Computed values

1. monoclinic MgCu2GeSe3Te [Cm]: rVV10 V/N 25.3 Å³ per atom
2. Ti3Ru4Al [Pmmm]: MACE-MPA-0 (machine-learned potential) V/N 14.3 Å³ per atom
3. orthorhombic elemental tin [Cmce]: DFT-LDA V/N 26.3 Å³ per atom [measured: Sn (I41/amd): volume = 27.06 Å³/atom (298 K, diffraction)]
4. orthorhombic BAlIn2N3P [Amm2]: AM05 V/N 13.4 Å³ per atom
5. trigonal Al6As5Sb [P3m1], +3% (0001) biaxial strain: PET-OMat-S+D3(BJ) (machine-learned potential) V/N 24.8 Å³ per atom
6. trigonal NaInZrF6 [P312]: r2SCAN+SOC V/N 18.4 Å³ per atom
7. trigonal Y3Te2Se [P-3m1]: MS1 V/N 27.5 Å³ per atom
8. trigonal In2Al2NP3 [P3m1]: PET-MAD-S 1.6 (machine-learned potential) V/N 20.4 Å³ per atom